Computed values

crystal & space group & system & method & volume [Å^3/atom] & measured \\
\hline
lead bromide & R-3m & - & rVV10 & 35.7 & PbBr2 (Pnma): volume = 30.32 Å³/atom (diffraction) \\
In$_{3}$Ga$_{4}$Sb$_{7}$ & R3m & - & DFT (PBEsol) & 31.2 & - \\
KInSn & F-43m & - & DFT (PBE) & 35.4 & - \\
Pb$_{2}$MgMoO$_{6}$ & I4/m & (001)-plane biaxial strain: -3% & PET-OMat-S (machine-learned potential) & 12.6 & - \\